Calculated properties

Within PET-MAD-S 1.6 (machine-learned potential), Zr₄Ge₃Sn (space group No. 156) is found to have a shear modulus (Hill average) of 14.86 GPa, a Young's modulus (Hill average) of 42.38 GPa, an elastic constant C11 of 99.90 GPa, an elastic constant C12 of 98.19 GPa, an elastic constant C13 of 73.47 GPa and an elastic constant C33 of 182.7 GPa.
Within SevenNet-0+D3(BJ) (machine-learned potential), In2SeS (space group P-6m2) is found to have a shear modulus (Hill average) of 13.90 GPa, a Young's modulus (Hill average) of 36.92 GPa, an elastic constant C11 of 71.20 GPa, an elastic constant C12 of 33.34 GPa, an elastic constant C13 of 15.73 GPa and an elastic constant C33 of 55.96 GPa.
Within GGA-PBE, MgO (magnesium monoxide) is found to have a shear modulus (Hill average) of 117.3 GPa, a Young's modulus (Hill average) of 280.1 GPa, an elastic constant C11 of 274.6 GPa, an elastic constant C12 of 91.39 GPa and an elastic constant C44 of 138.4 GPa. In the lab, it shows a shear modulus of 130 GPa, a Young's modulus of 320 GPa (cubic), a C11 of 297.08 GPa (single crystal, 298 K), a C12 of 92 GPa (cubic, single crystal, 298 K) and a C44 of 154.6 GPa (rock-salt, single crystal, 293 K).
In₂SiGeO₇ (space group No. 8) was studied in MACE-MPA-0+D3(BJ) (machine-learned potential), where its shear modulus (Hill average) equals 51.48 GPa, its Young's modulus (Hill average) equals 136.0 GPa, its Poisson's ratio (Hill average) equals 0.321, its longitudinal speed of sound in a polycrystal equals 6.100 km/s, its transverse speed of sound in a polycrystal equals 3.130 km/s and its elastic Debye temperature equals 447.3 K.
Within GFN1-xTB (tight binding), diamond-cubic Ge (space group Fd-3m) is found to have a shear modulus (Hill average) of 32.38 GPa, a Young's modulus (Hill average) of 84.04 GPa, an elastic constant C11 of 103.3 GPa, an elastic constant C12 of 52.18 GPa, an elastic constant C44 of 37.92 GPa and a Poisson's ratio (Hill average) of 0.298. Measurements on it find a shear modulus of 52 GPa (diamond cubic, 300 K, square root of c44(c11-c12)/2 from single-crystal constants), a Young's modulus of 132 GPa, a C11 of 126 GPa (diamond structure, 298 K), a C12 of 47.9 GPa (diamond, single crystal), a C44 of 67.3 GPa (single crystal, 298 K) and a Poisson's ratio of 0.278 (cubic).
Within PET-OMAD-S (machine-learned potential), MoW₂Se₉ (space group No. 65) is found to have a shear modulus (Hill average) of 24.44 GPa and a Young's modulus (Hill average) of 64.69 GPa.
Within PW91, PbCa₃Se (space group No. 221) (at a pressure of 1 GPa) (remark: doubtful: differences from other cells or methods may come from unequal k-meshes, smearings or other settings) is found to have a shear modulus (Hill average) of 23.81 GPa, a Young's modulus (Hill average) of 59.15 GPa, an elastic constant C11 of 96.53 GPa, an elastic constant C12 of 9.03 GPa, an elastic constant C44 of 15.46 GPa and a Poisson's ratio (Hill average) of 0.242.
Ti (titanium) (space group No. 225) was studied in PET-OMat-S (machine-learned potential), where its shear modulus (Hill average) equals 34.31 GPa, its Young's modulus (Hill average) equals 90.78 GPa, its elastic constant C11 equals 116.1 GPa, its elastic constant C12 equals 70.21 GPa, its elastic constant C44 equals 44.91 GPa and its Poisson's ratio (Hill average) equals 0.323. Measurements on Ti (P63/mmc) find a shear modulus of 43.4 GPa (single crystal, Hill average of measured single-crystal constants), a Young's modulus of 120 GPa (polycrystal, 99.4 wt.% purity) and a Poisson's ratio of 0.35 (298 K).
Mo₄CrVN₆ (space group No. 156) was studied in PET-OMat-S (machine-learned potential), where its shear modulus (Hill average) equals 208.6 GPa, its Young's modulus (Hill average) equals 512.5 GPa, its elastic constant C11 equals 493.8 GPa, its elastic constant C12 equals 153.9 GPa, its elastic constant C13 equals 222.6 GPa and its elastic constant C33 equals 719.5 GPa.
InScO₃ (space group No. 148) was studied in LDA, where its shear modulus (Hill average) equals 76.04 GPa, its Young's modulus (Hill average) equals 201.4 GPa, its elastic constant C11 equals 322.0 GPa, its elastic constant C12 equals 171.4 GPa and its elastic constant C13 equals 128.7 GPa.
Within PET-OMat-S (machine-learned potential), Al₃Cu (space group No. 12) is found to have a shear modulus (Hill average) of 29.99 GPa, a Young's modulus (Hill average) of 81.40 GPa, a Poisson's ratio (Hill average) of 0.357, a longitudinal speed of sound in a polycrystal of 5.808 km/s, a transverse speed of sound in a polycrystal of 2.739 km/s and an elastic Debye temperature of 372.1 K.
Within GGA-PBEsol, Ba2YBiO6 (space group Fm-3m) (on the lattice of Ba2YNbO6) is found to have a shear modulus (Hill average) of 84.08 GPa, a Young's modulus (Hill average) of 215.4 GPa, an elastic constant C11 of 324.9 GPa, an elastic constant C12 of 83.60 GPa, an elastic constant C44 of 65.81 GPa and a Poisson's ratio (Hill average) of 0.281.
SiSn (space group P63mc) was studied in LDA, where its shear modulus (Hill average) equals 39.60 GPa, its Young's modulus (Hill average) equals 98.93 GPa, its elastic constant C11 equals 124.1 GPa, its elastic constant C12 equals 40.88 GPa, its elastic constant C13 equals 29.40 GPa and its elastic constant C33 equals 143.8 GPa.
Within SevenNet-l3i5 (machine-learned potential), SnGe (space group No. 186) is found to have a shear modulus (Hill average) of 16.59 GPa, a Young's modulus (Hill average) of 45.27 GPa, an elastic constant C11 of 74.71 GPa, an elastic constant C12 of 42.44 GPa, an elastic constant C13 of 45.45 GPa and an elastic constant C33 of 88.79 GPa.
Within PET-OMat-S (machine-learned potential), Ag₅MgP (space group No. 123) is found to have a shear modulus (Hill average) of 21.75 GPa, a Young's modulus (Hill average) of 59.55 GPa, an elastic constant C11 of 105.4 GPa, an elastic constant C12 of 54.71 GPa, an elastic constant C13 of 65.95 GPa and an elastic constant C33 of 99.12 GPa.
K₄TeO₅ (space group No. 2) was studied in SevenNet-0 (machine-learned potential), where its shear modulus (Hill average) equals 18.42 GPa, its Young's modulus (Hill average) equals 46.79 GPa, its Poisson's ratio (Hill average) equals 0.270, its longitudinal speed of sound in a polycrystal equals 4.141 km/s, its transverse speed of sound in a polycrystal equals 2.323 km/s and its elastic Debye temperature equals 295.3 K.
Within PET-OMAD-S (machine-learned potential), NbVCB (space group No. 160) is found to have a shear modulus (Hill average) of 154.0 GPa, a Young's modulus (Hill average) of 385.3 GPa, an elastic constant C11 of 466.0 GPa, an elastic constant C12 of 154.8 GPa, an elastic constant C13 of 167.5 GPa and an elastic constant C33 of 411.5 GPa.
Hg₆Zn₂SeSTe₆ (space group No. 160) was studied in Stillinger-Weber (force field), where its shear modulus (Hill average) equals 16.52 GPa, its Young's modulus (Hill average) equals 44.51 GPa, its elastic constant C11 equals 71.52 GPa, its elastic constant C12 equals 36.87 GPa, its elastic constant C13 equals 35.66 GPa and its elastic constant C33 equals 76.03 GPa.
Within PET-OMAD-S (machine-learned potential), WMoN2 (space group Pmm2) is found to have a shear modulus (Hill average) of 116.9 GPa and a Young's modulus (Hill average) of 314.8 GPa.
Mg2ZrTiO6 (space group R3) was studied in SevenNet-0 (machine-learned potential), where its shear modulus (Hill average) equals 64.98 GPa, its Young's modulus (Hill average) equals 170.0 GPa, its elastic constant C11 equals 251.1 GPa, its elastic constant C12 equals 119.3 GPa, its elastic constant C13 equals 92.66 GPa and its elastic constant C33 equals 225.2 GPa.
Within MACE-MPA-0 (machine-learned potential), RuFe (space group No. 221) is found to have a shear modulus (Hill average) of 93.94 GPa, a Young's modulus (Hill average) of 245.4 GPa, an elastic constant C11 of 259.9 GPa, an elastic constant C12 of 186.5 GPa, an elastic constant C44 of 172.7 GPa and a Poisson's ratio (Hill average) of 0.306.
Within MACE-MPA-0 (machine-learned potential), Ni₈PtPd₃ (space group No. 12) is found to have a shear modulus (Hill average) of 82.75 GPa and a Young's modulus (Hill average) of 217.4 GPa.
Within MACE-MPA-0 (machine-learned potential), Nb3AlC2 (space group P63/mmc) is found to have a shear modulus (Hill average) of 116.9 GPa, a Young's modulus (Hill average) of 297.5 GPa, an elastic constant C11 of 364.9 GPa, an elastic constant C12 of 142.6 GPa, an elastic constant C13 of 146.0 GPa and an elastic constant C33 of 363.5 GPa.
Within MACE-MPA-0 (machine-learned potential), NiPd₃Ge₂Si₂ (space group No. 6) is found to have a shear modulus (Hill average) of 52.91 GPa and a Young's modulus (Hill average) of 139.6 GPa.
Li2SbNbO6 (space group R-3) was studied in MACE-MPA-0 (machine-learned potential), where its shear modulus (Hill average) equals 91.58 GPa, its Young's modulus (Hill average) equals 223.2 GPa, its elastic constant C11 equals 252.5 GPa, its elastic constant C12 equals 55.32 GPa, its elastic constant C13 equals 84.91 GPa and its elastic constant C33 equals 233.6 GPa.
Within SevenNet-l3i5 (machine-learned potential), FeMnTi₂ (space group No. 123) is found to have a shear modulus (Hill average) of 52.08 GPa, a Young's modulus (Hill average) of 145.1 GPa, an elastic constant C11 of 331.9 GPa, an elastic constant C12 of 169.4 GPa, an elastic constant C13 of 172.1 GPa and an elastic constant C33 of 350.3 GPa.
Within PET-OMAD-S (machine-learned potential), Al₅GaZr₆ (space group No. 12) is found to have a shear modulus (Hill average) of 50.90 GPa and a Young's modulus (Hill average) of 131.1 GPa.
Within GGA-PBEsol, HgCdTe₂ (space group No. 8) is found to have a shear modulus (Hill average) of 13.85 GPa, a Young's modulus (Hill average) of 37.40 GPa, a Poisson's ratio (Hill average) of 0.350, a longitudinal speed of sound in a polycrystal of 2.957 km/s, a transverse speed of sound in a polycrystal of 1.420 km/s and an elastic Debye temperature of 146.2 K.
ZnHg₂S₂Se (space group No. 119) was studied in Stillinger-Weber (force field), where its shear modulus (Hill average) equals 18.80 GPa, its Young's modulus (Hill average) equals 51.56 GPa, its elastic constant C11 equals 103.8 GPa, its elastic constant C12 equals 45.47 GPa, its elastic constant C13 equals 54.13 GPa and its elastic constant C33 equals 87.28 GPa.
Al₂NP (space group No. 156) was studied in GGA-PBE, where its shear modulus (Hill average) equals 56.18 GPa, its Young's modulus (Hill average) equals 144.2 GPa, its elastic constant C11 equals 177.9 GPa, its elastic constant C12 equals 77.59 GPa, its elastic constant C13 equals 62.07 GPa and its elastic constant C33 equals 247.2 GPa.
Zr₅SiN₈ (space group No. 166) was studied in PET-MAD-S 1.6 (machine-learned potential), where its shear modulus (Hill average) equals 85.03 GPa, its Young's modulus (Hill average) equals 224.5 GPa, its elastic constant C11 equals 386.1 GPa, its elastic constant C12 equals 147.6 GPa, its elastic constant C13 equals 124.1 GPa and its elastic constant C33 equals 321.4 GPa.
Within PET-OMAD-S (machine-learned potential), cubic SrSnO3 (space group Pm-3m) is found to have a shear modulus (Hill average) of 91.73 GPa, a Young's modulus (Hill average) of 229.3 GPa, an elastic constant C11 of 302.2 GPa, an elastic constant C12 of 78.01 GPa and an elastic constant C44 of 80.21 GPa.